Calculations on lanthanum tantalate (LaTaO4) (No. 115) with PW91 yield a CBM effective mass of 0.84 m₀. With PET-OMAD-S (machine-learned potential), we obtain for Al2 B1 N6 Sc3 (No. 8) a frequency of the lowest Γ-point optical mode (negative values denote imaginary frequencies) of -481.4 cm^-1. Calculations on C1 N4 Ti4 V1 (No. 71) (-1.6% (001) biaxial strain) with r2SCAN meta-GGA yield a lattice constant a of 2.942 Å, a length of lattice vector b of 4.148 Å, a c of 15.14 Å, a mass per unit volume of 5.579 g/cm³, a mean NN distance of 2.074 Å and a shortest N nearest-neighbour distance of 2.074 Å. With HSE06@PBE, we obtain for As1 Ga2 P1 (No. 31) a calculated direct band gap of 1.894 eV. Experimentally, GaP0.5As0.5 (alloy, F-43m) has a smallest direct gap of 2.04 eV (polycrystal, 1e+17 carriers per cm³, 300 K, electroreflectance). Calculations on Fe2 Ni4 Pd1 Pt1 (No. 47) (-1% (001) biaxial strain) with EAM (force field) yield a ΔE vs. the undeformed cell of 1.093 meV/atom and a mean in-plane stress (negative in compression) of -1.512 GPa. With GFN1-xTB (tight binding), we obtain for beta-silicon nitride (No. 176) ([0001] axis strained uniaxially by +1%) a ΔE vs. the undeformed cell of 1.128 meV/atom and a uniaxial tensile stress (negative in compression) of 3.182 GPa. Calculations on Bi1 O3 Sr1 (No. 14) (+4.5% (001) biaxial strain) with GGA-PBEsol (remark: doubtful: the gap is so narrow that the bands may be inverted) yield a directionally averaged hole effective mass (harmonic mean) of 0.990 m₀. With GGA-PBE, we obtain for Fe3Au (Pm-3m) an E_f of 0.15 eV atom⁻¹. With r2SCAN meta-GGA, we obtain for hafnium silicate (HfSiO4) (No. 5) (remark: doubtful: it includes the strain energy of another functional's geometry) an E_f of -3.30 eV atom⁻¹. Experiment gives HfSiO4 (I41/amd) a formation enthalpy of -2050 kJ/mol (powder, 298 K, drop solution calorimetry). With PET-MAD-S 1.6 (machine-learned potential), we obtain for Ag2 In2 Se1 Te3 (No. 38) a Hill-averaged shear modulus GH of 9.28 GPa, a Young's modulus (Voigt–Reuss–Hill average) of 25.77 GPa, an ω_max(Γ) of the simulation cell of 199.8 cm^-1 and an energy relative to the ordered C2 structure of 64.69 meV/atom. Calculations on cubic CsPbBr3 (Pm-3m) with DFT-LDA yield a calculated band gap Eg of 1.52 eV. Calculations on Cu1 Ir1 La2 Sb4 (No. 115) with PET-OMat-S (machine-learned potential) yield a V/N of 25.4 Å³/atom. With PBE+D3(BJ), we obtain for Ga1 In3 Se3 Te1 (No. 8) a lattice constant a of 16.88 Å, a length of lattice vector b of 4.028 Å, a c of 6.992 Å, a mass per unit volume of 5.499 g/cm³, a mean NN distance of 2.623 Å and a lattice parameter β (conventional cell) of 98.47 °. With r2SCAN meta-GGA, we obtain for a 2D form of Te8 V1 W1 Zr2 (remark: not the ground state) an electron work function of 4.85 eV. With r2SCAN meta-GGA, we obtain for 4H-silicon carbide a frequency of the lowest Γ-point optical mode (negative values denote imaginary frequencies) of 200.1 cm^-1, a direction-averaged optical dielectric constant of 6.620, a directionally averaged long-wavelength refractive index of 2.573 and a birefringence Δn (ne − no) of 0.050. Experiment gives it an electronic permittivity of 6.56 (4H, in the basal plane) and a refractive index of 2.7 (4H, 298 K). Experiment gives SiC (4-layer polytype, P63mc) a size of the birefringence of 0.0543 (doped, at 584 nm, interference fringes in a prism). Calculations on a 2D form of Bi1 Ge1 Sb1 Se4 with rev-vdW-DF2 (remark: doubtful) yield an ionization potential of 5.12 eV.